Calculated properties

Co4GePt (P-6m2) was studied in MACE-MPA-0 (machine-learned potential), where its V/N equals 12.5 Å³/atom.
Within PBE, B1 HfN (+2.25% (001) biaxial strain) is found to have a wavenumber of the lowest-lying optical phonon at the Brillouin zone centre (negative if imaginary) of 416.7 1/cm.
Within PBEsol, Al2NP (P-3m1) is found to have a ΔE_f of -0.38 eV per atom.
Ga2TeS (Ima2) (+1.5% biaxial strain in the (001) plane, other dimensions held) was studied in PBE, where its theoretical direct gap E_g,dir equals 0.209 eV.
Within optB88-vdW, ordered Ta0.5Nb0.5W (C2/m, no. 12) (C2/m ordering, 44% unlike pairs) is found to have a theoretical electronic band gap of 0.00 eV.
Within LDA (VWN), ordered Mg0.5Zn0.5O (R-3m, no. 166) is found to have a theoretical direct gap E_g,dir of 2.697 eV. When Mg0.5Zn0.5O (alloy, P63mc) is measured, the band gap is 4.5 eV (film).
TiW2AlCo8 (P3m1, no. 156) was studied in EAM (force field), where its V/N equals 13.0 Å³/atom.
Within r2SCAN, WSiC2 (P3m1, no. 156) is found to have a D(E) averaged from about 0.4 eV below to about 0.4 eV above E_F of 0.384 states/eV per atom.
Within r2SCAN, an isolated sheet of WSSe (biaxial in-plane strain ε = +0.8%) is found to have a theoretical direct gap E_g,dir of 1.691 eV.
Within r2SCAN, ordered WGe0.5Si0.5 (P-6m2, no. 187) is found to have a ΔE_f of 0.10 eV per atom.
ordered NiGe0.125Si0.875 (Cm, no. 8) (+1.6% (001) biaxial strain) was studied in AM05, where its D(E) averaged from about 0.4 eV below to about 0.4 eV above E_F equals 0.316 states/eV per atom.
SnReSe4 (P2/m) was studied in LDA (VWN), where its D(E) averaged from about 0.2 eV below to about 0.2 eV above E_F equals 0.774 states/eV per atom, its spin polarisation near the Fermi level equals 11.65 % and its largest on-site spin moment equals 0.301 μ_B.
Sr3Sb4 (Fdd2, no. 43) was studied in r2SCAN+rVV10, where its reciprocal of the direction-averaged inverse hole effective mass equals 0.760 m₀.
Within PBE, ZnGeN2 (R-3m, no. 166) is found to have an average electron effective mass of 0.40 m₀.
Within r2SCAN, Sr3ZrTiRuO9 (P3m1) (-2.4% uniaxial strain along [0001]) is found to have a D(E) averaged from about 0.4 eV below to about 0.4 eV above E_F of 0.155 states/eV per atom, a spin polarisation near the Fermi level of -99.01 % and a largest on-site spin moment of 1.110 μ_B.
Within PBEsol, ordered In0.75Ga0.25P (I-43m, no. 217) is found to have a V/N of 19.3 Å³/atom.
ScN (P63mc) (on the lattice of InN) was studied in PBEsol, where its elastic constant C33 equals 128.5 GPa, its elastic constant C44 equals 58.66 GPa, its ν_H equals 0.281, its polycrystalline longitudinal sound velocity equals 7.334 km/s, its transverse acoustic velocity v_T in polycrystalline form equals 4.051 km/s and its θ_D^el equals 540.2 K. In the lab, unstrained ScN (Fm-3m) shows a Debye temperature of 721 K.
Within PBEsol, Ba2SrZr3O9 (Cmmm, no. 65) (remark: doubtful) is found to have a reciprocal of the direction-averaged inverse hole effective mass of 1.191 m₀.
ZnSiO3 (C2/m, no. 12) (under uniaxial strain of -0.75% in the [010] direction) was studied in PW91, where its strain energy per atom equals 0.417 meV/atom and its stress along the uniaxial loading direction (positive for tension) equals -2.374 GPa.
Within PET-OMat-S (machine-learned potential), Ti3Zn5 (P4/mmm, no. 123) is found to have an elastic constant C44 of 84.90 GPa.
Within PBE, an isolated sheet of TiSe2 is found to have an E_vac − E_F of 5.35 eV.
CuAlW2O8 (C2/c) was studied in PBEsol, where its ΔE_f equals -2.13 eV per atom.
cubic CsPbCl3 (Pm-3m) (+0.8% biaxial strain in the (001) plane) was studied in PBE, where its theoretical electronic band gap equals 2.22 eV.
MgFeO3 (R-3) (-1% biaxial strain in the (0001) plane) was studied in PBE, where its V/N equals 9.6 Å³/atom.
Within PET-OMat-S (machine-learned potential), Pt3Co2Ni (Cmmm) is found to have a V/N of 13.4 Å³/atom.
Within r2SCAN, Ba2FeNbO6 (P4/mmm) (+3.6% uniaxial strain along [001], other dimensions held) (remark: not the ground state) is found to have a D(E) averaged from about 0.2 eV below to about 0.2 eV above E_F of 0.164 states/eV per atom, a spin polarisation near the Fermi level of -65.18 %, a largest on-site spin moment of 3.781 μ_B, a strain energy per atom of 10.03 meV/atom and a stress along the uniaxial loading direction (positive for tension) of 6.090 GPa.
ordered SnS0.5Se1.5 (P-3m1, no. 164) (P-3m1 ordering, 25% unlike pairs) was studied in PBE+D3(BJ), where its crystal density equals 5.676 g/cm³, its mean distance to the closest neighbouring atom equals 2.689 Å, its cell parameter a equals 3.801 Å and its c-axis lattice parameter equals 23.68 Å.
Ta3VO10 (Pm, no. 6) was studied in r2SCAN+D3(BJ), where its V/N equals 13.3 Å³/atom.
HfNb2VO8 (Cmmm, no. 65) (under uniaxial strain of +0.8% in the [001] direction) was studied in optB86b-vdW, where its net magnetic moment μ equals 0.23 Bohr magnetons per atom.
Within revPBE+D3, Ga5InAs6 (Pmm2, no. 25) (remark: doubtful: it includes the strain energy of another functional's geometry) is found to have a ΔE_f of -0.35 eV per atom.
SbAsF6 (Pm, no. 6) was studied in PBE+D3(BJ), where its average electron effective mass equals 1.60 m₀.
Within SCAN, TiN (Fm-3m, no. 225) (with the lattice vectors of InN) is found to have a D(E) averaged from about 0.2 eV below to about 0.2 eV above E_F of 0.627 states/eV per atom and an average v_F of 5.185 10⁵ m/s.